Calculated properties

Compound & Space group & Method & Remark & Result & lab value \\
\hline
CdO12Re2Sr4 & P-1, No. 2 & DFT (r2SCAN) & - & mass density 6.29 g/cc; E_coh per atom 5.45 eV/atom & - \\
(100)-oriented CuLiSb surface & F-43m, No. 216 & DFT (r2SCAN) & - & WF 4.27 eV & - \\
CdTe: CdTe with 1 As and 3 Se added, and 3 Te removed, in charge state +1, structure 7a7bc5 & - & our DFT code (PBEsol) & - & energy relative to the starting structure 0.27 eV & - \\
ThNF & R-3m & hybrid DFT (HSE06) & - & volume 15.6 A^3/atom & - \\
alpha-Hg2MoO4 & C2/c & r2SCAN+rVV10 & - & mass density 8.34 g/cc; energy relative to the most stable decomposition products -18 meV/atom; E_coh per atom 4.10 eV/atom & - \\
HgLu2S4 & P-1, No. 2 & a learned potential, on a structure that the potential relaxed and DFT didn't & - & V_MLIP (MLIP-relaxed geometry, not DFT-relaxed) 24.64 A^3/atom; E_f (MLIP energy and geometry, not DFT-relaxed) -1.733 eV/atom; machine-learned force field energy above the hull of competing phases (MLFF-optimised geometry, not optimised by DFT) 39 meV/atom & - \\
LiPN2 & Pna21 & DFT (r2SCAN) & - & shear modulus μ 113 GPa; E 268 GPa & - \\
O6PbSi2 & C2/c, No. 15 & r2SCAN+rVV10 & - & mass density 5.26 g/cc; energy relative to the most stable decomposition products 65 meV/atom; E_coh per atom 5.63 eV/atom & - \\
spinel Al2CdSe4 & - & DFT (r2SCAN) & - & formation energy from the elements -0.92 eV/atom & - \\
spinel Al2MgS4 & - & hybrid DFT (HSE06) & - & calculated electronic band gap 3.50 eV & Al2MgS4 (Pnma): band gap = 4.33 eV (single crystal, 13 K, optical absorption) \\
sphalerite TeZn & - & hybrid DFT (HSE06) & - & calculated Eg (direct) 2.30 eV & band gap = 2.26 eV \\
Ir3Mn2Re & P4/mmm, No. 123 & DFT (r2SCAN) & - & largest atomic magnetic moment 3.77 μ_B; μ_0M_s 0.12 T; magnitude of the spin polarization at the Fermi level 1 %; energy of the lowest non-ferromagnetic order relative to the ferromagnetic state -112.1 meV per magnetic atom & - \\
CuHTi & P4/nmm, No. 129 & DFT (r2SCAN) & - & formation energy from the elements -0.30 eV/atom & - \\
Li4Se4Sn & Pnma, No. 62 & r2SCAN+rVV10 & - & formation energy from the elements -1.11 eV/atom & - \\
Al20CaMg2 & P4/nmm, No. 129 & DFT (r2SCAN) & - & formation energy from the elements -0.02 eV/atom & - \\
KBaCa2Sb2F & P4/nmm & DFT (r2SCAN) & - & mass density 3.69 g/cc; energy relative to the most stable decomposition products 73 meV/atom; E_coh per atom 3.60 eV/atom & - \\
CHf2Se MAX phase & - & DFT (r2SCAN) & - & volume 15.9 A^3/atom & - \\
Na2GeS3 & C2/m & DFT (r2SCAN) & - & calculated Eg (direct) 1.77 eV & - \\
InP:Cd ([Cd] = 1×10¹⁶ cm⁻³, ε = +0.52%) & - & VASP (r2SCAN) & the next with an even envelope & next-level splitting 24.4 meV & - \\
Cl–Si(O)(O)–O–Si–CH3 dimers at +1% strain & - & VASP (PBE, half hole) & - & O 1s CLS -0.43 eV; shift in 2p binding energy of the Si atom on the left 3.89 eV; shift in 2p binding energy of the Si atom on the right 1.25 eV & - \\
germanium containing 10^20.4 gallium atoms per cm³ and grown at 650 °C & - & our DFT code (r2SCAN) & - & common logarithm of the number of holes per cubic centimeter 20.40; solid solubility as log10(atoms/cm³) 20.78 & - \\
vacancy-ordered double perovskite Br6Cs2Hf & - & r2SCAN+rVV10 & - & mass density 4.92 g/cc; energy relative to the most stable decomposition products -103 meV/atom; E_coh per atom 3.83 eV/atom & - \\
B2CeIr2 & Fddd, No. 70 & DFT (r2SCAN) & - & formation energy from the elements -0.83 eV/atom & - \\
HfScSi2V2 & P4mm, No. 99 & DFT (r2SCAN) & - & volume 16.1 A^3/atom & - \\